Mo1 Se8 W3 (P-6m2), -2.4% equibiaxial strain in (0001) | optB88-vdW | calculated minimum direct band gap: 1.470 eV
Pd1 Ti1 Zn2 (F-43m) | PBEsol | elastic stiffness constant C<sub>44</sub>: 87.37 GPa | intraband plasma frequency ω<sub>p</sub> (isotropic average): 2.986 eV | mean ρ<sub>0</sub> × λ over crystal directions: 19.34 10⁻¹⁶ Ω m² | ν<sub>H</sub>: 0.385
RhIn2 (Cmc21), +3% uniaxial strain along [001], other dimensions held | MACE-MPA-0 (machine-learned potential) | lowest optical phonon frequency at Γ (imaginary shown as negative): 39.95 1/cm
HfO2 (Pca21), -2% uniaxial strain along [010] | HSE06 | calculated energy band gap: 6.08 eV; vs experiment: HfO2 (phase not stated): band gap = 6.0 eV (gate oxide)
skippenite (Bi<sub>2</sub>Se<sub>2</sub>Te) (R-3m) | BLYP+D3(BJ) | calculated minimum direct band gap: 0.518 eV; vs experiment: Bi2Se2Te (alloy, R-3m): band gap = 0.25 eV (ARPES at 10-80 K)
In5 N6 Sc1 (P3m1) | PET-MAD-S 1.6 (machine-learned potential) | compression modulus: 138 GPa
HgMg4S2Te3 (R3m) | MACE-MPA-0 (machine-learned potential) | compression modulus: 41 GPa
LaLuCu2O2Te2 (P4mm) | MACE-MPA-0+D3(BJ) (machine-learned potential) | lowest optical phonon frequency at Γ (imaginary shown as negative): 41.64 1/cm